Formula; Space group; System; experiment; Method; Remark; Result
orthorhombic Zn₃SeTe₂; C222₁, no. 20; -; -; GGA-PBEsol; -; "calculated density 5.683 g cm⁻³; mean distance to the closest neighbouring atom 2.509 Å; lattice parameter a 5.915 Å; b-axis length 17.71 Å; c-axis lattice parameter 5.917 Å"
InBiSe₃; -; two-dimensional crystal; -; DFT-LDA; -; "mean distance to the closest neighbouring atom 2.740 Å; thickness t measured between outermost atomic centres 6.738 Å; lattice parameter a 3.992 Å; b-axis length 6.932 Å; first-shell ⟨d⟩ at the Se site 2.846 Å"
trigonal W₅TaCN₅; P3m1, no. 156; -; -; r²SCAN+rVV10; doubtful: it includes the strain energy of another functional's geometry; heat of formation -0.1 eV per atom
triclinic Te₅Se₇; P1, no. 1; +2% biaxial strain in the (001) plane, other dimensions held; -; GGA-PBEsol; -; theoretical energy band gap 0.0 eV
WTiO4; Cmmm; -; -; PET-MAD-S 1.6 (machine-learned potential); -; frequency of the lowest Γ-point optical mode (negative values denote imaginary frequencies) 108.6 cm⁻¹
fluorite-type Sn₂Pt; -; -0.8% biaxial strain in the (001) plane; -; GGA-PBE; -; "average DOS within approximately ±0.2 eV of the Fermi level 0.367 states/eV per atom; avg. Fermi velocity vF 8.714 10⁵ m/s; strain energy per atom 0.963 meV atom⁻¹; mean biaxial stress (tension positive) -0.934 GPa"
Hg2AsBr; R-3m; -; -; MACE-MPA-0 (machine-learned potential); -; volume per atom 27 Å^3/atom
SnSe; -; two-dimensional crystal, +2.25% biaxial strain in its plane; -; MACE-MPA-0 (machine-learned potential); without LO-TO splitting; highest-frequency Γ mode without LO–TO splitting 191 cm⁻¹
Al4As3Sb; Cm; +3% biaxial strain in the (010) plane; -; GFN1-xTB (tight binding); -; "strain energy per atom 14.79 meV atom⁻¹; mean biaxial stress (tension positive) 3.402 GPa"
TiWC; P3m1; at 2.5 GPa; -; GGA-PBE; -; "average DOS within approximately ±0.2 eV of the Fermi level 0.323 states/eV per atom; avg. Fermi velocity vF 2.178 10⁵ m/s"
tetragonal TaScO₄; P4̄m2, no. 115; at 10 GPa; -; GGA-PBE; -; effective mass of electrons 0.66 m_e
HgMnTe2; R3m; -; -; GGA-PBEsol; not the ground state; volume per atom 33 Å^3/atom
Ti4CrMoN6; C2/m; +3.6% uniaxial strain along [100]; -; GGA-PBE; -; "average DOS within approximately ±0.4 eV of the Fermi level 0.454 states/eV per atom; degree of spin polarisation around EF 4.39 %; largest atomic spin magnetic moment 2.247 μ_B"
rhombohedral BiAgSe₂; -; -0.8% biaxial strain in the (10-10) plane; unstrained BiAgSe2 (R-3m): volume = 24.77 Å³/atom (diffraction); PET-OMat-S (machine-learned potential); -; volume per atom 25 Å^3/atom
orthorhombic InZn₈Y₂Li; Pmmm, no. 47; -; -; PBE+SOC; -; theoretical energy band gap 0.0 eV
trigonal Al₂Sc₃BN₆; P3m1, no. 156; on the lattice of Ga3Al2BN6; -; GGA-PBE; -; hole effective mass mh* harmonically averaged over directions 1.386 m_e